First-principles data

Compound; Symmetry; System; Functional; Theoretical energy band gap [eV]; lab value
AlSiP; Cm, No. 8; -; DD-RSH-CAM; 1.8; -
TaMoCo5Pt; P1, No. 1; -; r2SCAN; 0.0; -
germanous oxide; Pca21, No. 29; 2D sheet, 2-layer; HSEsol; 3.2; -
SiSbTe3; R-3, No. 148; 2D sheet, 4-layer; HSE06+D3; 1.1; bulk SiSbTe3 (R-3): band gap = 0.6 eV (powder, optical absorption edge)
HfSbTe4; C2/m, No. 12; 2D sheet, 2-layer; HSE03; 0.0; -
Au2Al; Cmc21, No. 36; (010) slab, 8.8 Å slab; HSE06; 0.0; bulk Au2Al (phase not stated): band gap = 0 eV (metallic, no gap)
Co4Ga3Ge; P4/mmm, No. 123; -; HSE12; 0.0; -
Cu2CoBr4; I-42m, No. 121; (101) slab, 9.9 Å slab; PBEsol; 0.5; -
Mg2Sc3Pd4; -; (0001) thin film, around 9 Å in thickness, indices relative to the ordered structure's axes, outermost Sc exchanged for Zr; HSE06; 0.0; -
AgSnSb; F-43m, No. 216; (110) slab, 4.8 Å slab; HISS; 0.0; -
KYSiSe4; P21, No. 4; -; GW (G0W0 from r2SCAN); 3.8; -
TaW3Mo4; Immm, No. 71; (010) slab, 6.7 Å slab; HISS; 0.0; -
SrNiGeN; P4/nmm, No. 129; (100) slab, 3.8 Å slab; HSE06; 0.0; -
WTiC2; P31m, No. 157; (10-10) slab, 5.9 Å slab; r2SCAN; 0.0; -
barium molybdate(VI); P21/m, No. 11; (001) slab, 14.9 Å slab; PBEsol; 4.0; bulk BaMoO4 (scheelite, I41/a): optical gap = 4.3 eV (powder, solid-state synthesis at 900 C, crystallite size 154 nm, UV-Vis absorption)
AgCu5; Amm2; (010) surface, 3.9 Å film; HISS; 0.0; -